DFT results

| Formula | Space group | System | Functional | Remark | Result | measured |
|---|---|---|---|---|---|---|
| Ge1 Pd1 Pt1 Si1 (100) | Pmn2$_{1}$ | 5.4 Å thick layer | DFT (PBEsol) | doubtful: it includes the strain energy of another functional's geometry | surface energy per unit area 1.55 J m⁻² | - |
| Al1 Ga3 N4 (11$\bar{2}$0) | P3m1 | 8.0 Å thick layer | DFT (PBEsol) | - | electron affinity χ 4.09 eV | - |
| γ-Ge3N4 | Fd-3m | C substituting for N, 1 in 16 | DFT-LDA | doubtful: it includes the strain energy of another functional's geometry | substitution energy 3.74 eV | - |
| CuFeTi2O6 | R3 | Ta substituting for Ti (site 2 of 2), 1 in 8 | r2SCAN meta-GGA | - | total spin magnetic moment of the cell 19 μB; largest local magnetic moment (spin contribution) 3.805 μB | - |
| Ge1 O4 Ti1 | I4$_{1}$/a | neutral vacancy on the germanium sublattice, 24-atom cell, μ$_{i}$ = μ$_{i}$(pure element) | SevenNet-0+D3(BJ) (machine-learned potential) | - | formation energy 10.52 eV | - |
| Al5 As7 Ga1 In1 | P1 | neutral arsenic self-interstitial, 28-atom cell, μ$_{i}$ = μ$_{i}$(pure element) | MACE-MPA-0 (machine-learned potential) | - | formation energy 2.75 eV | - |
| Cu2 Mn1 S4 Sn1 | Fmm2 | - | DFT (PBE) | - | DOS near E$_{F}$ (about ±0.4 eV) 0.167 states/eV per atom; spin polarization ratio near the Fermi energy 14.65 %; largest local magnetic moment (spin contribution) 4.024 μB | Cu2 Mn1 S4 Sn1 (I-42m): ordered moment = 4.28 μB (for Mn, at 2 K, by neutron diffraction, on a single crystal) |
| Ge3 Sn1 | P$\bar{4}$m2 | neutral germanium self-interstitial, supercell size: 32 atoms, chemical potential limit: Ge-rich | DFT (PBEsol) | - | formation energy 2.46 eV | - |